Computed values

We ran PBE on Co3Ni3Cd2N2 in Pmmm, no. 47 (under uniaxial strain of +4.5% in the [100] direction, other dimensions fixed) and found that its net magnetization is 0.40 μB/atom.

When a two-dimensional (2D) nanosheet of vanadium(III) oxychloride (VOCl) is calculated with rSCAN, the net magnetization is 0.67 μB/atom.

We ran PBEsol on Cr2CN in R-3m, no. 166 (ferromagnetic configuration) and found that its net magnetization is 0.71 μB/atom.

When HfCrN2 in P3m1, no. 156 (constrained to the HfWN2 lattice) is calculated with PBEsol, the net magnetization is 0.59 μB/atom.

We ran vdW-DF-cx on HfMn3Fe3SiGe5 in P2, no. 3 (+1.6% isotropic strain within the (100) plane) and found that its net magnetization is 0.74 μB/atom.

We ran PBE on BaFe3Pb6 in Cmcm, no. 63 and found that its net magnetization is 0.70 μB/atom.

When Na2MnF6 in Fm-3m is calculated with PBEsol, the net magnetization is 0.33 μB/atom.

When Fe3Co in Pm-3m, no. 221 (constrained to the Fe3Pt lattice) is calculated with PBE, the net magnetization is 2.44 μB/atom. Experimentally, unstrained Fe0.75Co0.25 (alloy, Im-3m) has a saturation moment per atom of 2.45 μB (magnetization).

We ran PW91 on W2V2S5Se3 in P3m1, no. 156 and found that its net magnetization is 0.13 μB/atom.

When Ag2HgV2O7 in P-42_1m, no. 113 is calculated with PBE+U, the net magnetization is 0.00 μB/atom.

We ran r²SCAN on Sr2BiVO6 in I4mm, no. 107 and found that its net magnetization is 0.00 μB/atom.

We ran LDA on iron (Fe) in Fm-3m, no. 225 (remark: doubtful) and found that its net magnetization is 0.02 μB/atom. In experiments on Fe (phase not stated), the saturation moment per atom is 2.2 μB (300 K, bulk value).

We ran PBE+U on Sr4MnO6 in R-3c, no. 167 and found that its net magnetization is 0.27 μB/atom.

When a sheet of PbCrTe3 is calculated with PBE, the net magnetization is 0.57 μB/atom.

When MnCuZn2 in P4/mmm, no. 123 is calculated with PBE, the net magnetization is 0.69 μB/atom.

When MnIr3 in Cmcm (+2% biaxial strain in the (001) plane) is calculated with SCAN, the net magnetization is 0.00 μB/atom.